MnFe4Ni15 (P4/mmm) / PET-OMat-S (machine-learned potential) / stiffness matrix element C44: 133.8 GPa / νH: 0.260 / polycrystalline longitudinal sound velocity: 5.789 km s⁻¹ / polycrystalline transverse sound velocity: 3.295 km s⁻¹ / Debye temperature from elastic wave velocities: 489.4 K
CGe13Si2 (P3m1) / PET-OMAD-S (machine-learned potential) (remark: without LO-TO splitting) / maximum zone-center phonon frequency (no LO-TO splitting): 606 1/cm
monoclinic ordered Hf0.5Ti0.5O2 (Pm) / TASK / computed band gap: 3.2 eV; vs lab value: Hf0.5Ti0.5O2 (orthorhombic, Pbcn): optical gap 3.42 eV (film, as deposited, indirect allowed transition, XPS Hf:Ti 0.48:0.52, optical absorption)
tetragonal AsGa2In2P3 (I-4m2) / GFN1-xTB (tight binding) / volume: 24 Å³ per atom
YFeGa (P4/nmm) / rSCAN / density of states within about 0.2 eV of the Fermi energy: 0.593 states/eV per atom
HfZr4C4N (I4/mmm) / N12 / density of states within about 0.2 eV of the Fermi energy: 0.163 states/eV per atom
orthorhombic AuCa2Zn2 (Immm) / PET-OMat-S (machine-learned potential) / volume: 23 Å³ per atom
orthorhombic caesium lead triiodide (Cmcm), (001) plane strained biaxially by +1.6% / PET-OMAD-S (machine-learned potential) / volume: 45 Å³ per atom; vs lab value: unstrained CsPbI3 (Pnma): volume 44.51 Å³/atom (295 K, diffraction)